{"compound": "Cd₂ZnS₂Te", "space_group": "P3m1, No. 156", "method": "r2SCAN meta-GGA", "volume [Å³/atom]": 26}
{"compound": "Zr4CS", "space_group": "P2/m", "method": "r2SCAN meta-GGA", "volume [Å³/atom]": 19}
{"compound": "Hg2ZnTe3", "space_group": "P3m1", "method": "DFT (PBEsol)", "volume [Å³/atom]": 32}
{"compound": "Sc₄AlInN₆", "space_group": "Cmmm, No. 65", "method": "DFT (PBEsol)", "volume [Å³/atom]": 11}
{"compound": "Sc3Ag2Ga4", "space_group": "C2/m", "method": "PET-OMAD-S (machine-learned potential)", "volume [Å³/atom]": 18}
{"compound": "ordered Al₀.₂₅In₀.₇₅O", "space_group": "Amm2, No. 38", "method": "HSE06 hybrid DFT", "volume [Å³/atom]": 17}
{"compound": "HoOF", "space_group": "R-3m", "method": "SevenNet-l3i5 (machine-learned potential)", "volume [Å³/atom]": 13}
{"compound": "Y₃NiIn₃Sn₂", "space_group": "P6̄2m, No. 189", "method": "r2SCAN meta-GGA", "volume [Å³/atom]": 24}
{"compound": "Mg₄CdBeS₃Te₃", "space_group": "Cm, No. 8", "method": "DFT (PBEsol)", "volume [Å³/atom]": 26}
{"compound": "UWN₄", "space_group": "P4/mmm, No. 123", "method": "OFR2", "volume [Å³/atom]": 11}
{"compound": "CrCo₄", "space_group": "I4/m, No. 87", "method": "MEAM (force field)", "volume [Å³/atom]": 11}
{"compound": "Y₂Au₂Bi", "space_group": "P4/mbm, No. 127", "method": "SevenNet-l3i5 (machine-learned potential)", "volume [Å³/atom]": 25}
{"compound": "Ca₄Pd₃PtIn₂", "space_group": "P1, No. 1", "method": "DFT (PBEsol)", "volume [Å³/atom]": 22}
{"compound": "CsHIF7", "space_group": "P-1", "method": "PET-MAD-S 1.6 (machine-learned potential)", "volume [Å³/atom]": 16, "measured": "volume = 16.32 Å³/atom (120 K, diffraction)"}
{"compound": "Si₂As₂O", "space_group": "Cmc2₁, No. 36", "method": "DFT-LDA", "volume [Å³/atom]": 19}
{"compound": "Zr₁₀Ga₆N", "space_group": "P3̄1m, No. 162", "method": "DFT (PBEsol)", "volume [Å³/atom]": 18}
{"compound": "HfTi4C5", "space_group": "I4/m", "method": "MACE-MPA-0 (machine-learned potential)", "volume [Å³/atom]": 11}
{"compound": "V₅RuFe₄", "space_group": "P4/mmm, No. 123", "method": "DFT (PBEsol)", "volume [Å³/atom]": 12}
{"compound": "Ni₄CoAu₂In₃", "space_group": "Pm, No. 6", "method": "MACE-MPA-0 (machine-learned potential)", "volume [Å³/atom]": 17}
{"compound": "Ba2Zn6In", "space_group": "P-3m1", "method": "r2SCAN+SOC", "volume [Å³/atom]": 23}
{"compound": "ScAuAl", "space_group": "P-62c", "method": "HISS", "volume [Å³/atom]": 18}
{"compound": "hafnium monoboride (HfB)", "space_group": "Cmcm, No. 63", "method": "r2SCAN meta-GGA", "volume [Å³/atom]": 13}
{"compound": "Ca₂ScTaO₆", "space_group": "Fm3̄m, No. 225", "method": "DFT-LDA", "volume [Å³/atom]": 12}
{"compound": "In₃Au", "space_group": "Fm3̄m, No. 225", "method": "OFR2", "volume [Å³/atom]": 23}